First-principles data

Within r²SCAN+U, O1-CoO2 [P-3m1] is found to have a V/N of 10.5 Å³ per atom. Experimentally, CoO2 (Cm) has a volume of 10.12 Å³/atom (diffraction). Si: the Si(001) surface with 1 Ge, 1 O, 1 Si and 3 H added, structure 528c76 was studied in r2SCAN meta-GGA, where its net change in energy since the start equals -4.87 eV. Within r²SCAN+rVV10, the CsPd2TlGe2(001) surface [P4mm] is found to have a surface energy of 0.44 J/m^2. Within r2SCAN meta-GGA, CaPt [Pm-3m] is found to have a crystallographic density D_x of 9.39 g/cm³, an E_hull (compound itself excluded from the hull) of 50 meV atom⁻¹, a cohesive energy of the solid of 4.80 eV atom⁻¹ and a Fermi-level density of states of 0.24 per eV per atom. HfO2: monoclinic HfO2 with 1 O and 1 H added, in charge state +1, structure 37b59a was studied in our DFT code (PBEsol), where its net change in energy since the start equals 0.25 eV. SrPb(BO3)2 [R-3] was studied in HSE06 hybrid DFT, where its computed smallest direct gap equals 4.35 eV. the InOF(001) surface [Fddd] was studied in r2SCAN meta-GGA, where its surface energy equals 1.14 J/m^2. olivine-type LiCdPO4 was studied in r2SCAN meta-GGA, where its magnetic moment equals 0.00 μ_B/atom. the Pa3Ta(211) surface [Pm-3m] was studied in DFT (PBE), where its surface energy equals 1.63 J/m^2. Within VASP (PBEsol), GaP containing 3×10¹⁶ cadmium atoms/cm³ at a strain of +0.32% is found to have a BE of 61.6 meV, a r.m.s. radius of 1.98 nm and an impurity freeze-out temperature of 160 K. the Pt3B12S8(02-21) surface [R-3m] was studied in r2SCAN meta-GGA, where its surface energy equals 0.92 J/m^2. the CaAu(110) surface [I41/amd] was studied in DFT (PBE), where its surface energy equals 0.58 J/m^2. AlN grown in a hydrogen ambient (10^−5 bar, 1400 °C, anion share 0.77) with Mg at a doping level of 10^16 cm⁻³ was studied in VASP (PBEsol with hybrid band edges) (remark: hydrogen from H2 or its compound with the anion, whichever gives it the lower chemical potential), where its acceptor transition level relative to the VBM equals 1.22 eV. Within HSE06, with the vacuum from r²SCAN+rVV10, the (112) surface of Be2TeSe [P-4m2] is found to have an E_vac − E_VBM (HSE06) of 5.77 eV and a hybrid-functional (HSE06) electron affinity at the most stable facet of 3.28 eV. Pd2Ag4Au3 [Cm] was studied in r²SCAN+rVV10, where its V/N equals 16.5 Å³ per atom. AcSBr [R-3m] (no spin) was studied in r²SCAN+rVV10, where its V/N equals 33.7 Å³ per atom. Within r2SCAN meta-GGA, CsLaSnH [Cmcm] is found to have a V/N of 32.6 Å³ per atom. Within r2SCAN meta-GGA, CuW3S4 [P-1] (no spin) is found to have a ΔE_f of -0.50 eV atom⁻¹. AlOCl [Pmmn] was studied in DD-r²SCANH, where its minimum direct energy gap less the fundamental gap with the dielectric-dependent hybrid DD-r²SCANH equals 0.16 eV. Within r2SCAN meta-GGA, BaHfCo4Si4 [P4/mmm] is found to have a ΔE_f of -0.52 eV atom⁻¹. TlPb2O2Br [P4/nmm] was studied in HSE06+D3, where its computed VBM–CBM gap equals 1.47 eV. Within r2SCAN meta-GGA, AcThB2C2 [C2/m] is found to have a crystallographic density D_x of 8.30 g/cm³, an E_hull (compound itself excluded from the hull) of 29 meV atom⁻¹, a cohesive energy of the solid of 6.62 eV atom⁻¹ and a Fermi-level density of states of 0.33 per eV per atom. Within r2SCAN meta-GGA, BaCuSi [P213] is found to have a ΔE_f of -0.35 eV atom⁻¹. the LaIrZnSnGe(101) surface [P4/nmm] was studied in learned potential, on a structure that it relaxed and DFT didn't, where its MLIP adsorption energy E_ads of C at the MLIP-relaxed geometry equals 3.25 eV, its energy of adsorption of CH3 from a machine-learning force field (MLFF) at the MLFF-relaxed geometry equals 0.63 eV and its difference in adsorption energies (C minus CH3) from geometry optimisation with a machine-learned force field equals 2.62 eV. ThRu [Cmcm] was studied in DFT (PBE), where its V/N equals 22.5 Å³ per atom. Within HSE06 defect energies with mass action, 500 °C-annealed WS2 with a MoS2 content of 30% and tantalum doping of 10^20.7 cm⁻³ (growth conditions: 1100 °C, anion share 0.75, 10^−2 bar hydrogen) (remark: hydrogen from H2 or its compound with the anion, whichever gives it the lower chemical potential) is found to have a common logarithm of the number of holes per cubic centimeter of 20.70 and a chemical potential excess over saturation of -0.0444 eV. Within HSE06 hybrid DFT, γ-In2S3 is found to have a computed smallest direct gap of 1.96 eV. As measured, In2S3 (β, I41/amd) has a smallest direct gap of 2.03 eV (300 K, optical). ScGa5(BO3)6 [P-3] was studied in r2SCAN meta-GGA, where its V/N equals 8.8 Å³ per atom. HoPdCu4 [F-43m] was studied in r2SCAN meta-GGA, where its ΔE_f equals -0.38 eV atom⁻¹. Si:Ga ([Ga] = 10^20.3 cm⁻³) grown at 1200 °C was studied in VASP (PBEsol with hybrid band edges), where its common logarithm of the number of holes per cubic centimeter equals 20.30, its log10(compensating charge concentration [cm^-3]) equals 17.54 and its chemical potential excess over saturation equals 0.156 eV. Within r²SCAN+rVV10, YAP (YAlO3) is found to have a computed smallest direct gap of 6.24 eV. Within HSE06 hybrid DFT, CrUO5(SO4) [P-1] is found to have a computed smallest direct gap of 3.91 eV.